## orthorhombic SnSr₂S₃F₂ (Pnma)
DFT-LDA results
cell parameter a: 5.814 Å
unit-cell edge length b: 18.560 Å
cell parameter along the c axis: 5.788 Å
experiment: a = 5.936, b = 18.842, c = 5.949 Å (diffraction, on the paper's own axes)

## inverse spinel Fe₂MgO₄ (Imma), on the r2SCAN+U structure
PBEsol with ACBN0's U's results
calculated energy band gap: 2.48 eV

## Ba2CuTeO6 (C2/m)
HSEsol results
enthalpy of formation: -1.95 eV per atom

## hexagonal Fe₂Ta (P6₃/mmc)
MS2 results
spin magnetic moment of Ta: 0.25 μB
spin magnetic moment of Fe: 1.68 μB